Computed values

HgS (mercury sulfide) (space group Pmmn, no. 59); PBEsol (remark: without LO-TO splitting); top optical phonon: 295 cm-1; vs measured: HgS (P3121): highest zone-centre phonon = 342 cm⁻¹ (Raman and infrared spectroscopy)
Pb2CdSn2S5 (space group R-3m, no. 166), biaxially strained by +1.5% in the (0001) plane, cell otherwise fixed; PET-MAD-S 1.6 (machine-learned potential) (remark: without LO-TO splitting); top optical phonon: 243 cm-1
AlBN2 (space group Pm); r2SCAN+rVV10; shortest distance from Al to its first shell of neighbours: 1.768 Å; longest distance from Al to its first shell of neighbours: 1.972 Å
ordered In2.5Al0.5P2Bi (space group P3m1, no. 156); PBEsol; elastic constant C33: 89.32 GPa; elastic constant C44: 12.81 GPa; Poisson's ratio (Hill average): 0.355; longitudinal speed of sound in a polycrystal: 3.677 km/s; transverse speed of sound in a polycrystal: 1.743 km/s; elastic Debye temperature: 191.9 K
ordered GaP0.5As0.25Sb0.25 (space group P3m1, no. 156); r2SCAN; lowest optical phonon at the zone centre (negative if imaginary): 44.43 cm⁻¹
Rb2SnCd2Te4 (space group C2/m, no. 12); r2SCAN; lowest optical phonon at the zone centre (negative if imaginary): 20.61 cm⁻¹
ordered In0.75Ga0.25Se0.5S0.5 (space group R3m, no. 160); rVV10 (remark: without LO-TO splitting); top optical phonon: 270 cm-1
Mg2Pd3Sb (space group P-3m1), +1.2% biaxial strain in the (0001) plane; HSEsol; volume: 16.4 Å³/atom
Ca3SbBr3 (space group Pm-3m, no. 221); TASK; hole mass (harmonic mean over directions): 0.450 m_e
La2InAl (space group P4/mmm); PBEsol; energy of formation: -0.43 eV/atom
ordered In0.5Ga0.5BN2 (space group I-42m, no. 121); r2SCAN+D3(BJ); mean electron mass: 0.28 m_e
TaMoW2 (space group Fm-3m, no. 225), fixed TaNbW2 cell; LDA; density of states within about 0.2 eV of the Fermi level: 0.417 states/eV per atom
SiO2 (silica) (space group C2221, no. 20), uniaxial [001] strain of +3%; r2SCAN; energy relative to the unstrained cell: 1.853 meV/atom; uniaxial stress, positive in tension: 1.241 GPa
chalcopyrite CdSnP2 (space group I-42d), +4.5% shear strain between [110] and [001]; HISS; calculated band gap: 1.52 eV; vs measured: unstrained CdSnP2 (chalcopyrite, I-42d): band gap = 1.17 eV (direct, lowest interband transition A)
W2GaP (space group P4mm, no. 99); PET-OMAD-S (machine-learned potential); elastic constant C44: 168.0 GPa; Poisson's ratio (Hill average): 0.246; longitudinal speed of sound in a polycrystal: 5.124 km/s; transverse speed of sound in a polycrystal: 2.973 km/s; elastic Debye temperature: 404.2 K
LaAgMo2O8 (silver lanthanum molybdate) (space group I-4, no. 82); MGGAC; calculated smallest direct gap: 2.861 eV